First-principles data

Na2ThPbSeS3 [Pm]
functional: HSE
theoretical minimum direct energy gap: 2.597 eV
hole effective mass mh* harmonically averaged over directions: 0.743 m_e
Hill-averaged shear modulus GH: 21.87 GPa
E_Hill: 55.07 GPa
polycrystalline Poisson's ratio ν (Hill average): 0.259
longitudinal sound velocity vl (polycrystalline): 3.566 km s⁻¹

magnesium titanium nitride (MgTiN2) [Pmmn]
functional: PBEsol+SOC
remark: doubtful: it includes the strain energy of another functional's geometry
E_f: -1.18 eV per atom

FeIr2Rh2 intermetallic [Cm]
functional: r²SCAN
remark: not the ground state
density of states within about 0.4 eV of the Fermi energy: 0.904 states/eV per atom
DOS spin polarization near EF: 3.15 %
max. Γ phonon freq. (computed cell): 218.7 cm^-1
largest single-site spin moment (m_max): 3.310 Bohr magnetons
mixing enthalpy with respect to I4/m FeIr4 and I4/m FeRh4: -11.40 meV per atom

Nb3W3AlSn intermetallic [R3]
functional: HSE
C33: 315.8 GPa
C44: 118.6 GPa
polycrystalline Poisson's ratio ν (Hill average): 0.310
longitudinal sound velocity vl (polycrystalline): 5.363 km s⁻¹
transverse sound velocity vt of the polycrystalline aggregate: 2.814 km s⁻¹
elastic Debye temperature θD: 365.8 K

Y4HfZrZn6 intermetallic [C2/m]
functional: DFT-LDA
remark: doubtful: it includes the strain energy of another functional's geometry
E_f: -0.26 eV per atom

Hf4RhPd intermetallic [P4/mmm]
functional: LDA+SOC
density of states within about 0.2 eV of the Fermi energy: 0.745 states/eV per atom

delafossite copper gallium oxide
functional: GGA-PBEsol
remark: without LO-TO splitting
highest Γ-point phonon frequency: 712 cm^-1
observed: highest zone-centre phonon = 729 cm⁻¹ (rhombohedral delafossite, Raman spectroscopy)

Zr5V intermetallic [C2/m]
functional: HSE
frequency of the lowest Γ-point optical mode (negative values denote imaginary frequencies): -118.1 cm^-1